Computed values

When Pb substituting for Al (next to 3 As and 1 P) in Al2PAs in R3m (under -1% of biaxial strain in the (0001) plane ({111} on the underlying cubic axes), 1 in 14) is calculated with DFT (LDA) (remark: doubtful), the net spin moment of the cell is 0.374 μB and the largest spin moment on one atom is 0.038 μB.
When PtCu$_{2}$ in P2$_{1}$/m is calculated with WC, the density of states within about 0.2 eV of the Fermi level is 0.454 states/eV per atom.
We ran HSE06@PBE on CuPt-ordered Ga$_{2}$PAs and found that its calculated band gap is 1.47 eV. In experiments on Ga2PAs (alloy, F-43m), the band gap is 2.0 eV (300 K).
When the CdSnO$_{3}$(001) surface in C2/m (7.2 Å thick) is calculated with DFT-PBEsol, the electron affinity is 6.53 eV.
We ran vdW-DF-C09 on GeBi$_{2}$Se$_{2}$Te$_{2}$ in R3m and found that its energy of formation is -0.25 eV per atom.
When Si at the C position (next to 3 Hf and 3 Ti) in Ti$_{3}$Hf$_{2}$C$_{2}$N$_{3}$ in Cm (25% Si doping) is calculated with DFT-PBE, the density of states within about 0.4 eV of the Fermi level is 0.335 states/eV per atom.
We ran DFT-PBE on Zr at the Ti position in Ti$_{2}$CoNiSi$_{8}$ in Cmmm (1 of 4 replaced) and found that its substitution energy is -0.06 eV.
When the (110) surface of Au3Cu in P4/mmm (6.1 Å film) is calculated with EAM (force field), the surface energy is 1.30 J/m².
When Rb$_{2}$CdICl$_{3}$ in Immm is calculated with DFT-PBE, the energy of formation is -1.52 eV per atom.
We ran DFT-HSE06 on the (10-10) surface of 4H-SiC in P63mc (5.3 Å film, hydrogen-capped) and found that its calculated smallest direct gap is 4.223 eV. In the lab, bulk SiC (cubic, F-43m) shows a smallest direct gap of 6.0 eV (300 K).
When a sheet of Al5GaSe4S2 is calculated with DFT-PBE, the mean distance to the nearest neighbour is 2.397 Å, the height between the outermost atoms is 4.990 Å, the lattice constant a is 3.724 Å, the lattice constant b is 19.30 Å, the mean distance from Ga to its 4 nearest neighbours is 2.462 Å and the mean distance from Al to its 4 nearest neighbours is 2.467 Å.
We ran DFT-PBE on the zinc blende InSb(110) surface in F$\bar{4}$3m (11.7 Å thick) and found that its calculated smallest direct gap is 0.504 eV. In experiments on bulk InSb (sphalerite, F-43m), the band gap is 0.18 eV (at Γ).
When a neutral O interstitial in GeSi3O8 in Cmmm (24-atom cell, from the pure elements) is calculated with MS2 (remark: doubtful: it includes the strain energy of another functional's geometry), the defect formation energy is 4.42 eV.
When PbSnSTe in R3m is calculated with DFT-PBE (remark: doubtful: the gap is so narrow that the bands may be inverted), the mean electron mass is 0.13 electron masses.
When the CaPtGa(010) surface in Pnma (8.8 Å thick) is calculated with DFT (LDA), the density of states within about 0.2 eV of the Fermi level is 0.562 states/eV per atom.
We ran DFT-PBEsol on a neutral O vacancy (next to 3 Al and 1 Mg) in MgAl2O4 in Imma (28-atom cell, from the pure elements) and found that its defect formation energy is 6.82 eV.